DFT results

## CeRuPO (#129)
PBE results
lattice constant a: 4.016 Å
lattice constant c: 8.024 Å
density: 7.396 g/cm³
mean distance to the nearest neighbour: 2.336 Å
shortest distance between two atoms: 2.327 Å
expt.: a = 4.027 Å (tetragonal ZrCuSiAs type, powder XRD)

## Mg4GeSiO8 (Ima2)
PBE results
formation energy: -2.57 eV per atom

## zirconium ditelluride (ZrTe₂) (#164), 2D sheet, 4 layers
PBEsol results
density of states within about 0.2 eV of the Fermi level: 0.344 states/eV per atom

## (111)-oriented bcc iron surface, 4.1 Å film
PBEsol results
remark: doubtful: it includes the strain energy of another functional's geometry
surface energy: 2.99 J/m²
expt.: Fe (bcc, Im-3m): mean surface energy = 2.1 J/m²

## gallium(II) sulfide (GaS), neutral S on the Ga site (S_Ga) in a sheet, 36-atom cell
r2SCAN+rVV10 results
remark: doubtful
electron affinity: 5.93 eV

## CaMgGe2Si2 (R3m), (11-20) surface, 5.8 Å film
PBEsol results
work function: 3.80 eV

## Na2LiRh3O6 (C2/m), neutral Na vacancy, 36-atom cell, from the pure elements
r²SCAN results
formation energy: 2.61 eV

## (100)-oriented Hf₃C₂N surface (#12), 6.8 Å film
r2SCAN+rVV10 results
work function: 2.96 eV

## YAl₃O₆ (#146), neutral Al monovacancy (V_Al) (site 2 of 3), 40-atom cell, from the pure elements
optB86b-vdW results
remark: doubtful: it includes the strain energy of another functional's geometry
formation energy: 11.49 eV

## Gd2O2Se (P-3m1), (11-20) surface, 5.8 Å film
PBEsol results
surface energy: 1.09 J/m²

## dicopper tin trisulfide (Cu₂SnS₃) (#9)
PBEsol results
lattice constant a: 6.606 Å
lattice constant b: 11.44 Å
lattice constant c: 6.629 Å
density: 4.817 g/cm³
mean distance to the nearest neighbour: 2.299 Å
β of the conventional cell: 109.7 °
expt.: a = 6.653, b = 11.537, c = 6.665 Å (single crystal, single-crystal X-ray diffraction, on the paper's own axes), density = 4.708 g/cm³ (monoclinic, single crystal, X-ray density)

## hafnium titanate (HfTiO₄) (#113)
PBEsol results
volume: 11.4 Å³ per atom

## (101̄0)-oriented wurtzite aluminum arsenide surface, 10.4 Å film
PBE results
remark: doubtful: it includes the strain energy of another functional's geometry
surface energy: 0.63 J/m²

## AlGa2PAs2 (Imm2), (100) surface, 4.0 Å film
HSE06@PBE results
calculated smallest direct gap: 2.645 eV

## (010)-oriented NbW₂ surface (#65), 9.1 Å film
RPBE results
work function: 4.46 eV

## (112̄0)-oriented K₄ZnCSe surface (#160), 8.3 Å film
PBE results
surface energy: 0.25 J/m²